- tetragonal Ta3WO8 (I4/mmm): r²SCAN atomic volume 10.1 Å^3/atom
- C4N5Te3 (P-1), at 4.5 GPa: r²SCAN+rVV10 atomic volume 13.9 Å^3/atom
- tetragonal In2AlAs3 (I4/mmm): GGA-PBEsol atomic volume 21.1 Å^3/atom
- HfTi3O8 (Immm): PET-MAD-S 1.6 (machine-learned potential) atomic volume 10.9 Å^3/atom
- rhombohedral Mg3Sc2O6 (R3m): SevenNet-l3i5 (machine-learned potential) atomic volume 12.5 Å^3/atom
- MgVO3 (Cmcm), -1% biaxial strain in the (010) plane: GGA-PBEsol atomic volume 13.7 Å^3/atom [measured: unstrained MgVO3 (Cmmm): volume 13.88 Å³/atom (diffraction)]
- orthorhombic cesium lead bromide, uniaxial strain ε = -0.8% along [010]: GGA-PBEsol atomic volume 36.6 Å^3/atom [measured: unstrained CsPbBr3 (Pnma): volume 39.66 Å³/atom (293 K, diffraction)]
- monoclinic Zn2In2As2SeS (Pm): r²SCAN atomic volume 25.0 Å^3/atom
- SnPbGe2 (Cm): r²SCAN atomic volume 30.2 Å^3/atom
- tetragonal HfMnIr2Co2Al2 (P-4m2): MACE-MPA-0 (machine-learned potential) atomic volume 13.9 Å^3/atom
- rhombohedral PbCdTe2 (R3m): LDA atomic volume 38.4 Å^3/atom
- SrAg3 (P63/mmc): r²SCAN+SOC atomic volume 24.5 Å^3/atom